At the GGA-PBEsol level, a nanosheet of Co1 Nb1 Se4 shows a net magnetic moment μ of 0.1 μ_B/atom.
At the WC level, Fe1 La2 O6 Sc1 [R-3] (+1.5% uniaxial strain along [0001]) shows a net magnetic moment μ of 0.5 μ_B/atom.
At the GGA-PBEsol level, Mn1 N2 O6 [Pa-3] (+2% uniaxial strain along [111], other dimensions held) shows a net magnetic moment μ of 0.6 μ_B/atom.
At the r²SCAN level, Nb1 O8 V3 [Cmmm] (+3.38% shear strain between [001] and [010]) shows a net magnetic moment μ of 0.3 μ_B/atom.
At the GGA-PBE level, VZrS2Se2 [P-3m1] (+3% biaxial strain in the (0001) plane, other dimensions held) shows a net magnetic moment μ of 0.2 μ_B/atom.
At the RPBE level, Ba2 O6 Ru1 Ta1 [P4/mmm] shows a net magnetic moment μ of 0.1 μ_B/atom.
Experimentally, BiMnO3 (monoclinic distorted perovskite, C2/c) has a saturation moment per atom of 0.72 μB (ceramic, 5 K, magnetometry). According to rev-vdW-DF2, BiMnO3 [Pm-3m] has a net magnetic moment μ of 0.7 μ_B/atom.
At the GGA-PBE level, Cs2 F6 Fe1 Na1 [Fm-3m] (-4.5% biaxial strain in the (001) plane) shows a net magnetic moment μ of 0.5 μ_B/atom.
According to GGA-PBE, Fe1 O6 Sr2 Ta1 [P4/mmm] has a net magnetic moment μ of 0.4 μ_B/atom.
At the r²SCAN level, Mn3 Ni4 O12 Zn1 [Im-3] shows a net magnetic moment μ of 0.8 μ_B/atom.
At the HSE06 level, Mo1 S8 V2 W1 [P-6m2] shows a net magnetic moment μ of 0.2 μ_B/atom.
At the GGA-PBEsol level, Co1 Pb3 S4 [Cmmm] (remark: not the ground state) shows a net magnetic moment μ of 0.3 μ_B/atom.
At the GGA-PBE level, Bi2 Fe1 O6 Ru1 [R3] shows a net magnetic moment μ of 0.4 μ_B/atom.
At the GGA-PBEsol level, Fe1 Mn2 Ni12 Pt1 [Pmmm] shows a net magnetic moment μ of 1.0 μ_B/atom.
According to GGA-PBE, Au4 Ru1 [R-3m] has a net magnetic moment μ of 0.2 μ_B/atom.
When FeNi3 (Pm-3m) is measured, the saturation moment per atom is 1.22 μB (single crystal, 300 K, atomically ordered, volume magnetization). According to GGA-PBE, awaruite (FeNi3) has a net magnetic moment μ of 1.2 μ_B/atom.
According to LDA, Co2 Mo1 [Fd-3m] (+1.5% uniaxial strain along [001], other dimensions held) has a net magnetic moment μ of 0.0 μ_B/atom.
At the HSE06 level, a nanosheet of Br4 Co1 Cr3 S4 (+2.4% uniaxial strain along a shortest lattice vector) shows a net magnetic moment μ of 0.8 μ_B/atom.
According to GGA-PBEsol, Cr5FeSe3Te3 [P3m1] (-1.5% biaxial strain in the (0001) plane) has a net magnetic moment μ of 1.5 μ_B/atom.
At the r²SCAN level, Li4 O6 Ti1 V1 [C2/c] shows a net magnetic moment μ of 0.1 μ_B/atom.
When FeB (Pnma) is measured, the saturation moment per atom is 0.56 μB (FeB type, bulk magnetic measurements). According to GGA-PBE, beta-iron monoboride [Pnma] has a net magnetic moment μ of 0.6 μ_B/atom.
According to r²SCAN, Hf1 O6 Pb1 Ti2 [R32] has a net magnetic moment μ of 0.2 μ_B/atom.
When Ni (Fm-3m) is measured, the saturation moment per atom is 0.6 μB (bulk). At the r²SCAN level, nickel shows a net magnetic moment μ of 0.8 μ_B/atom.
According to PBE+U, F8 La1 Mn2 Na1 [I422] has a net magnetic moment μ of 0.0 μ_B/atom.